Calculated properties

A (0 1 0)-oriented surface of Fe3Si4 (C2/m, No. 12) (7.2 Å thin film) was studied in MS1, where its net magnetic moment equals 0.8 μB per atom.

Within SOGGA, the Se_{C} defect (site 1 of 2) in ε-ditungsten carbide (1 out of 9) is found to have a substitution energy of 5.2 eV.

A sheet of VSe2 (P63/mmc) (4 layers) was studied in rVV10, where its cleavage energy equals 0.5 J/m².

Within SevenNet-0 (machine-learned potential), ordered Fe2Se1.5S1.5 (R32, No. 155) is found to have a formation energy of -0.3 eV per atom.

CoSn2 (cobalt distannide) (I4/mcm, No. 140) was studied in r2SCAN+rVV10, where its volume equals 18 Å³ per atom. Experiment gives CoSn2 (I4/mcm) a volume of 18.42 Å³/atom (diffraction).

Within PET-OMAD-S (machine-learned potential), Sr3CaAg8 (C2) is found to have a shear modulus (Hill average) of 21.10 GPa, a Young's modulus (Hill average) of 55.36 GPa, a highest zone-centre vibration of the computed cell of 162.8 cm⁻¹, an energy of mixing from CaAg2 and SrAg2 in the Imma structure of 3.756 meV/atom, a Poisson's ratio (Hill average) of 0.312 and a longitudinal speed of sound in a polycrystal of 3.385 km/s.

Within r²SCAN, a (11-20)-oriented surface of CsLiHgF6 (P312, No. 149) (5.5 Å thin film) (remark: doubtful: the cells may differ in a second way, such as a distortion that only some of them made, so their differences needn't come from the stated change) is found to have a surface energy of 0.1 J/m².

Sc3InO (R-3m, No. 166) was studied in HSE, where its density of states within about 0.4 eV of the Fermi level equals 0.567 states/eV per atom.

The Li_{Mg} defect in MgGa2HfO6 (R3, No. 146) (1 out of 4) was studied in HSE, where its calculated widest gap near the Fermi level equals 4.891 eV, its calculated gap between filled and empty levels equals 0.000 eV, its net spin moment of the cell equals 1 μB and its largest spin moment on one atom equals 0.164 μB.

The (11-20) surface of KPrTe2 (R-3m) (4.6 Å film) was studied in GGA-PBEsol, where its mean distance to the nearest neighbour equals 3.111 Å, its distance between the film's outermost nuclei equals 2.526 Å and its shortest distance between two atoms equals 2.992 Å.

A neutral Al-on-Ti antisite in Ti6Al2N (P-3m1) (27-atom cell) was studied in r²SCAN, where its density of states within about 0.4 eV of the Fermi level equals 0.855 states/eV per atom.

Within GGA-PBEsol, Mn3Rh2Pt (P-3m1, No. 164) is found to have a lowest optical phonon at the zone centre (negative if imaginary) of 74.25 cm⁻¹.